Calculated properties

We ran r2SCAN on famatinite Cu3SbS4 (+1.6% strain applied along the [110] axis) and found that its theoretical band gap is 0.00 eV. In the lab, unstrained Cu3SbS4 (famatinite, I-42m) shows a band gap of 0.74 eV (298 K).

We ran PET-OMat-S (machine-learned potential) on Y2FeC2 (space group C2/m) (-3% biaxial strain in the (001) plane) and found that its energy relative to the unstrained cell is 22.17 meV/atom and its mean in-plane stress, positive in tension is -7.955 GPa.

When Co2Ru4Ni6Cu3 (space group C2/m) (-2.25% strain along the [010] axis, no transverse cell relaxation) is calculated with PBEsol, the magnetic moment is 0.21 μB/atom.

When Ca3SnF2 (space group Cmcm) (at 1.5 GPa) is calculated with PBEsol (remark: doubtful), the hole mass (harmonic mean over directions) is 0.963 m_e.

When SnAu2H8 (space group P-1) (+0.8% strain applied along the [100] axis) is calculated with r2SCAN+D3(BJ), the energy relative to the unstrained cell is 0.002 meV/atom and the uniaxial stress, positive in tension is 0.243 GPa.

We ran r2SCAN+D3(BJ) on WSSe (space group Pm) and found that its theoretical smallest direct gap is 1.362 eV. Experiment gives WSSe (alloy, P63/mmc) an optical gap of 1.77 eV (1 layer, micro-photoluminescence peak).

We ran PBEsol on CrHgO2 (space group R-3m) and found that its formation energy is -1.44 eV/atom.

We ran r2SCAN on ScAl3N4 (space group R3m) (-2.25% biaxial strain in the (11-20) plane) and found that its electron effective mass is 1.02 m_e.

We ran HSEsol on PdInSb4 (space group P4/mmm) and found that its density of states within about 0.2 eV of the Fermi level is 0.386 states/eV per atom.

When InAl3P3Sb (space group Pmm2) is calculated with LDA (remark: doubtful), the hole mass (harmonic mean over directions) is 0.241 m_e.

When Ba2ZnAsBi (space group P21/m) is calculated with B1WC, the theoretical smallest direct gap is 0.940 eV.

We ran r2SCAN on Ca3GdNP2 (space group Immm) and found that its formation energy is -1.41 eV/atom.

We ran PBEsol on NaLiRaSnS4 (space group I-4) and found that its electron effective mass is 0.34 m_e.

When CdH2F4 (space group Fddd) is calculated with PBEsol, the theoretical smallest direct gap is 4.672 eV.

We ran r2SCAN on ordered Sn3.5Si2.5Pb (space group R3m) and found that its density is 5.449 g/cm³, its mean distance to the nearest neighbour is 2.638 Å, its lattice constant a is 4.371 Å, its lattice constant c is 76.58 Å and its mean distance from the Pb site to its 4 nearest neighbours is 2.818 Å.

When Sr2FeZnO6 (space group Fm-3m) is calculated with r2SCAN, the reflectance at 589 nm is 45.95 %, the extinction coefficient at 589 nm is 2.445, the refractive index at 193 nm is 1.303 and the extinction coefficient at 193 nm is 0.290.

When LuVNO (space group P4/mmm) is calculated with mTASK, the largest spin moment on one atom is 2.653 μB.

When ScGa2Al2 (space group I4/mmm) is calculated with SevenNet-l3i5 (machine-learned potential), the formation energy is -0.28 eV/atom.

We ran TM on LuInOSe2 (space group P4/nmm) (remark: doubtful) and found that its hole mass (harmonic mean over directions) is 0.932 m_e.

We ran HSE06 on Ba2UMnO6 (space group Fm-3m) (remark: doubtful: it includes the strain energy of another functional's geometry) and found that its formation energy is -3.04 eV/atom.

We ran PET-OMat-S (machine-learned potential) on ScC2 (space group C2/m) and found that its formation energy is -0.33 eV/atom.

We ran r2SCAN on HfTiZr2O2 (space group P1) (at 4.5 GPa) and found that its theoretical band gap is 0.00 eV.

We ran HSE06 on Cs2CdTe2 (space group Ibam) and found that its volume is 46.6 Å³/atom.

When C13H10N4Se5 (space group C2) is calculated with r2SCAN+D3(BJ), the volume is 12.5 Å³/atom.